LAK predicts that Y2Pd2SiTe [R3m] has an average electron effective mass of 0.43 m_0.
When unstrained AgCl (Fm-3m) is measured, the smallest direct gap is 5.1 eV (roughly, at an unstated temperature, from the absorption edge). GW (G0W0@PBE) predicts that rock-salt AgCl [Fm-3m] (+1.5% uniaxial strain along [110]) has a computed direct band gap of 4.410 eV.
DFT (LDA) gives GeTiO4 [P2_1] (lattice parameters set to GeSiO4 values) a nearest-neighbor distance averaged over all atoms of 1.766 Å and an average distance from the Ti site to its 4 nearest neighbors of 1.800 Å.
MACE-MPA-0 (machine-learned potential) gives CoCu [C2/m] (remark: without LO-TO splitting) a highest Γ-point phonon frequency of 247 cm^-1.
DFT-PBE predicts that o-hafnium dioxide [Pca2_1] (-2.4% strain along [010], no Poisson relaxation) has a strain energy Es of 8.599 meV per atom and a uniaxial tensile stress (negative in compression) of -9.580 GPa.
PET-OMat-S (machine-learned potential) predicts that TiV2NbO8 [Cmm2] (shear strain of +2.25% between the [001] and [100] directions) has a strain energy Es of 1.486 meV per atom and a σ_shear of 1.973 GPa.
GLLB-SC predicts that InGa3N4 [Amm2] (-0.5% biaxial strain parallel to (010)) has an average electron effective mass of 0.12 m_0.
DFT-PBE gives Al2PSb [P-4m2] a θD from elastic constants of 367.8 K.
rSCAN predicts that ZrTiN2 [Pmmn] has a density of states N(E) averaged over approximately EF ± 0.2 eV of 0.383 states/eV per atom.
MACE-MPA-0 (machine-learned potential) predicts that NaAlZr2O6 [P4/mmm] has an E_f of -2.39 eV per atom.
DFT-PBEsol predicts that Ga2AlN3 [I-4m2] has an average volume per atom of 11.1 Å³ per atom.
SevenNet-0 (machine-learned potential) gives Ga6AlP2As5 [R3m] (-1% [0001] uniaxial strain) a strain energy Es of 0.651 meV per atom and a uniaxial tensile stress (negative in compression) of -0.904 GPa.